Computed values

strontium tin tungsten oxide (SrSnWO$_{6}$) in P312; PBEsol; atomic volume: 14.4 Å3/atom
yttrium scandium vanadium oxide (YScV$_{2}$O$_{8}$) in I-4, -0.75% equibiaxial strain in (001); WC; calculated electronic band gap: 2.46 eV
lanthanum nickel arsenide (LaNiAs) in P6$_{3}$/mmc; PET-OMat-S (machine-learned potential); atomic volume: 20.6 Å3/atom
Sr2Sb2O2S3 in C2/m; PBEsol; softest optical mode frequency at q = 0 (negative if unstable): 30.00 cm^-1
RbNaI$_{2}$O$_{6}$ in Pm; r2SCAN; atomic volume: 18.4 Å3/atom
Au2SnBr6 in R-3, at 4 GPa; r2SCAN+D3(BJ); atomic volume: 25.0 Å3/atom
sodium lithium zinc sulfide (NaLiZnS$_{2}$) in P3m1; BEEF-vdW; calculated direct band gap: 1.909 eV; vs expt.: NaLiZnS2 (alloy, P-3m1): band gap = 3.41 eV (UV-Vis transmission)
CaSbO$_{2}$Cl in P2$_{1}$/m, biaxially strained by +2% in the (001) plane, cell otherwise fixed; HSE06; calculated electronic band gap: 4.39 eV